Calculated properties

Task: estimate the r²SCAN+D3(BJ) result for C2HgN2Se2 (space group C2/m).
Answer: volume 21 Å^3/atom

Q: What does rSCAN give for AgNbPd (space group I4mm) (remark: doubtful: the average over energy may be far from the value at the Fermi level itself, and can even change the other way)?
A: The N(E) within ~0.2 eV of EF is 0.559 states/eV per atom.

Q: What does r²SCAN+rVV10 give for Mo2Se4Te2Zr (space group Cm)?
A: The lattice parameter a is 13.72 Å, the b lattice parameter is 3.448 Å, the cell length c is 10.53 Å, the crystallographic density Dx is 6.627 g/cm^3, the average nearest-neighbour interatomic distance is 2.602 Å and the lattice angle β of the conventional cell is 120.8 deg.

Q: What does HSE06 give for CaGe2O5 (space group P-1) (under biaxial strain of +1% in the (010) plane)?
A: The volume is 12 Å^3/atom.
In experiments on unstrained CaGe2O5 (P-1), the volume is 11.35 Å³/atom (diffraction).

Q: What does r2SCAN give for Co2C (space group Pnnm)?
A: The lattice parameter a is 4.323 Å, the b lattice parameter is 4.327 Å, the cell length c is 2.860 Å, the crystallographic density Dx is 8.064 g/cm^3, the average nearest-neighbour interatomic distance is 1.886 Å and the shortest C–neighbor distance in the first coordination shell is 1.886 Å.
In the lab, it shows a = 4.465 Å (powder, on the paper's own axes) and a density of 7.67 g/cm³ (X-ray density).

Task: estimate the PBEsol result for Pb3Si2Sn5 (space group Imm2) (under biaxial strain of -3% in the (010) plane) (remark: doubtful).
Answer: ΔE vs. the undeformed cell 12.51 meV/atom

Task: estimate the r2SCAN result for AlCo3Mo4Nb8 (space group Pm-3m).
Answer: reflectivity R(λ = 589 nm) 60.38 %, index of refraction at 589 nm 4.590, extinction coefficient at 589 nm 3.885, index of refraction at 193 nm 1.049 and extinction coefficient at 193 nm 2.907

Task: estimate the PBEsol result for Pt3Rb2S4 (space group Fmmm) (under biaxial strain of -3% in the (001) plane).
Answer: ΔE vs. the undeformed cell 13.38 meV/atom and mean in-plane normal stress in the tension-positive convention -2.853 GPa